First-principles data

HSE gives α-Hg2MoO4 a ΔHf of -1.2 eV atom⁻¹.
r²SCAN gives RbPt2Cd3 in Cmcm a ΔHf of -0.4 eV atom⁻¹.
HSE gives BaMgO2 in P3121 a calculated minimum direct band gap of 4.82 eV.
r²SCAN gives PbThMo10Re2Se6S10 in P-1 a lattice contribution to the thermal conductivity along a at 300 K (Boltzmann transport, r2SCAN functional) of 1.04 W/m-K, a BTE-calculated b-direction phonon thermal conductivity κph at 300 K in r2SCAN of 1.17 W/m-K, a κL along c at 300 K (r2SCAN-BTE) of 0.85 W/m-K, a r2SCAN BTE mean free path Λ50 at 50% thermal conductivity accumulation at 300 K of 11.4 nm, a direction-averaged phonon thermal conductivity of the isotopically pure crystal at 300 K from the Boltzmann transport equation with r2SCAN of 1.04 W/m-K and a fractional four-phonon contribution to the inverse lifetime of heat-carrying phonons at 300 K from Boltzmann transport theory at the r2SCAN level of 9.8 %.
r²SCAN predicts that ZnBe4Te5 in P3m1 has a net magnetic moment μ of 0.0 Bohr magnetons per atom.
HSE predicts that CdInPS in R3m has a calculated minimum direct band gap of 1.53 eV, a calculated band-gap energy (incl. SOC) of 1.48 eV, a ρ of 4.70 g cm⁻³ and an E_hull (compound itself excluded from the hull) of 14 meV per atom.
r²SCAN predicts that MnCoNiSi in F-43m has a net magnetic moment μ of 1.5 Bohr magnetons per atom.
Boltzmann equation in r²SCAN, with Ag's mass set to 63.5 gives AgAs2 in P21/c (temperature: 300, mass of: Ag, mass: 63.5) a relative coherence contribution to the lattice thermal conductivity at 300 K (BTE, r2SCAN, one element's mass changed) of 14.40 %, a four-phonon scattering fraction for heat-carrying modes at 300 K from the Boltzmann transport equation with r2SCAN and an altered atomic mass for one element of 13.8 %, a phonon MFP at 50% κL accumulation at 300 K from the r2SCAN BTE with the atomic mass of one element modified of 36.0 nm, a κL along a at 300 K (BTE, r2SCAN, one element's mass modified) of 1.25 W/m-K, a κl,b (300 K, BTE, r2SCAN, mass substitution on one element) of 1.12 W/m-K and a lattice thermal conductivity along the c axis at 300 K (BTE, r2SCAN, one element's mass modified) of 1.48 W/m-K.
r²SCAN gives PaNiC2 in P4/nmm a net magnetic moment μ of 0.0 Bohr magnetons per atom.
r²SCAN+rVV10 gives Ba4AgHgGeAs in P4/mmm a ρ of 6.41 g cm⁻³, an E_hull (compound itself excluded from the hull) of 54 meV per atom, a crystal binding energy relative to isolated atoms of 3.25 eV atom⁻¹ and a DOS at EF of 0.05 per eV per atom.
the RPA on the rivals' mixture (on r²SCAN's orbitals) predicts that B8AsP in R3m has a RPA energy relative to competing phases of 31 meV per atom.
r²SCAN gives YTaN2 in P63/mmc a bulk modulus B0 of 260 GPa.
r²SCAN predicts that Pd5Cu5B2 in F-43m has an atomic volume of 12 Å3/atom. Measurements on it find a volume of 12.15 Å³/atom (293 K, diffraction).
phonons alone in PBEsol, at 300 K predicts that Ba5Nb2O9 in I4/mmm has an electronic mean free path ℓ at T = 300 K of 13.9 nm.
PBEsol+DMFT at 600 K, paramagnetic, with an assumed rate for phonons gives LiMnScTi3O8 in R3m (double counting: following, bands: pbesol, kelvin: 600) (remark: with mostly assumed scattering) a DMFT-calculated specific electrical resistance at 600 K of 311 micro-ohm cm and a Seebeck coefficient S at T = 600 K from dynamical mean-field theory of -20 μV K⁻¹.
TASK predicts that YSb3Se6 in Pm has a calculated bandgap energy of 1.5 eV.
r²SCAN gives Sc12Ti5N18 in P-1 a modulus of elasticity in shear of 165 GPa and an elastic modulus (E) of 395 GPa.
HSE gives Cu2ZnGeO4 in P2/m a calculated minimum direct band gap of 2.28 eV.
r²SCAN gives PbBi in P63/mmc a modulus of elasticity in shear of 9.8 GPa and an elastic modulus (E) of 27.4 GPa.
r²SCAN+U predicts that AlW3O8 in P-1 has a max. atomic moment of 0.77 Bohr magnetons, a magnetization of 0.00 T and a FM stabilisation energy against the most favourable competing order of -74 meV per magnetic atom.
phonons alone in r²SCAN, at 300 K gives CsPt10As3 in Amm2 an electron λ_mfp (300 K, r2SCAN) of 4.7 nm.
r²SCAN, static, by perturbation theory predicts that Ga2PSe in P3m1 has a powder-averaged static SHG coefficient of 72.00 pm/V and a largest zero-frequency second-harmonic coefficient d for co-polarized fields of 145.09 pm/V.
r²SCAN gives GaAl7N8 in Cm a lattice contribution to the thermal conductivity along a at 300 K (Boltzmann transport, r2SCAN functional) of 124.96 W/m-K, a BTE-calculated b-direction phonon thermal conductivity κph at 300 K in r2SCAN of 147.10 W/m-K, a κL along c at 300 K (r2SCAN-BTE) of 137.63 W/m-K, a r2SCAN BTE mean free path Λ50 at 50% thermal conductivity accumulation at 300 K of 654.6 nm, a direction-averaged phonon thermal conductivity of the isotopically pure crystal at 300 K from the Boltzmann transport equation with r2SCAN of 142.90 W/m-K and a fractional four-phonon contribution to the inverse lifetime of heat-carrying phonons at 300 K from Boltzmann transport theory at the r2SCAN level of 2.0 %.
r²SCAN+rVV10 gives BeSnN2 in I-42d (remark: with spin-orbit coupling) an E_hull (compound itself excluded from the hull) of 43 meV per atom.
an optimally tuned hybrid (PBE-based, with a spin-orbit correction) predicts that KNaNbOF5 in Pna21 has an offset of the lowest direct gap above the band gap, calculated with the optimally tuned hybrid of 0.00 eV.
rev-vdW-DF2 predicts that NaBi(CO3)2 in Pmc21 has a ρ of 4.89 g cm⁻³ and an E_hull (compound itself excluded from the hull) of 14 meV per atom.
GGA-PBEsol predicts that the (111) surface of ScNiC2 in Amm2 (no spin) has a specific surface energy of 1.7 J m-2.
r²SCAN+rVV10 predicts that CsGaTe2 in C2/m has an atomic volume of 40 Å3/atom. In experiments on CsGaTe2 (C2/c), the volume is 38.40 Å³/atom (diffraction).
HSE gives Al2Ti2GeO9 in C2/c (temperature: 300) a lattice contribution to the thermal conductivity at 300 K, maximum over all directions (Boltzmann transport, HSE06) of 7.30 W/m-K, an isotropic average of κl at 300 K in the absence of isotopic disorder (HSE06 Boltzmann transport calculation) of 6.85 W/m-K, a fraction of the scattering of heat-carrying phonons arising from four-phonon (4ph) processes in an HSE06 Boltzmann transport calculation at 300 K of 5.2 %, a phonon mean free path at which the normalized cumulative κL reaches 0.5 (BTE with HSE06, T = 300 K) of 39.4 nm, a κph(300 K) along a from HSE06 Boltzmann transport calculations of 7.07 W/m-K and a κph,b (300 K, HSE06 BTE) of 6.52 W/m-K.
r²SCAN gives LiPt4InBi3 in P-6m2 a modulus of elasticity in shear of 32 GPa and an elastic modulus (E) of 88 GPa.
r²SCAN gives CrVO4-type VPO4 a net magnetic moment μ of 0.0 Bohr magnetons per atom.
r²SCAN gives DyTaB4 in P6/mmm a ΔHf of -0.8 eV atom⁻¹.